WC run on tungstic oxide in P4/nmm, No. 129, under biaxial strain of +1.6% in the (001) plane finished: computed band gap = 0.51 eV [experiment: WO3 (P21/c): band gap = 2.8 eV (n-type)]
HSE06@PBE run on Zr₃Si₃N₈ in P6̄, No. 174 finished: computed band gap = 3.31 eV
PBE run on TaW₃Ag in Cm, No. 8, under uniaxial strain of -1% in the [001] direction finished: computed band gap = 0.00 eV
PBEsol run on K2SiBrI5 in I4mm (remark: doubtful: the gap is so narrow that the bands may be crossed or inverted) finished: computed band gap = 0.04 eV
r²SCANh run on gallium mononitride finished: computed band gap = 3.07 eV [experiment: band gap = 3.5 eV (hexagonal, 0 K)]
PBE run on Sn2SSe, sheet finished: computed band gap = 1.03 eV
PBEsol run on LaTaO4 in P4/mmm, on the lattice of LuTaO4 finished: computed band gap = 1.34 eV
PBEsol run on RuAl2 in I4/mmm, +1% uniaxial strain along [100] finished: computed band gap = 0.00 eV [experiment: unstrained RuAl2 (Fddd): band gap = 0.3 eV (polycrystal, 95% dense, Arrhenius fit of resistivity above 500 K)]
PBEsol run on Mg₄CdZnO₆ in P2/m, No. 10, at a pressure of 16 GPa finished: computed band gap = 2.89 eV
LAK run on AuAg₄ in Ccce, No. 68 finished: computed band gap = 0.00 eV
PBE run on TiSnS₄ in Cmmm, No. 65, with the lattice vectors of HfSnS₄ finished: computed band gap = 0.00 eV
PBEsol run on SrSc₂ZrO₆ in Pmc2₁, No. 26 finished: computed band gap = 3.54 eV
r²SCAN run on In₂TeS in Ima2, No. 46, under uniaxial strain of +1% in the [100] direction finished: computed band gap = 0.22 eV
HSE03 run on BiSbSe₂Te in R3m, No. 160 finished: computed band gap = 0.59 eV [experiment: BiSbSe2Te (tetradymite solid solution, R-3m): band gap = 0.3 eV (77 K, scanning tunneling spectroscopy)]
PBE run on Ca₂BiTaO₆ in P2₁/c, No. 14 (remark: doubtful: the gap is so narrow that the bands may be crossed or inverted) finished: computed band gap = 0.06 eV
LAK run on Sn₄Ge₄Te₉S₃ in P1, No. 1 finished: computed band gap = 0.62 eV
HSE06@PBE run on GeSiO₄ in C222₁, No. 20, under uniaxial strain of +1% in the [001] direction finished: computed band gap = 6.10 eV
GW (G₀W₀@PBE) run on rhombohedral potassium metaniobate finished: computed band gap = 3.84 eV
LAK run on Ti₅Te₄ in I4/m, No. 87 finished: computed band gap = 0.00 eV
r²SCAN run on hcp yttrium, (0001) in-plane biaxial strain of +2.4%, no out-of-plane cell relaxation finished: computed band gap = 0.00 eV [experiment: unstrained Y (α, P63/mmc): band gap = 0 eV (a metal, no gap)]
HSE06@PBE run on SrGaGeH in P3m1, No. 156 finished: computed band gap = 1.01 eV
AM05 run on carborundum in P6̄m2, No. 187 finished: computed band gap = 0.00 eV [experiment: SiC (6H, P63mc): band gap = 3.03 eV (300 K)]
rVV10 run on SnZnO₂ in P2₁/m, No. 11 finished: computed band gap = 1.28 eV
rVV10 run on Al₄Se₃S in P3m1, No. 156, with the lattice vectors of Ga₄Se₃S finished: computed band gap = 0.97 eV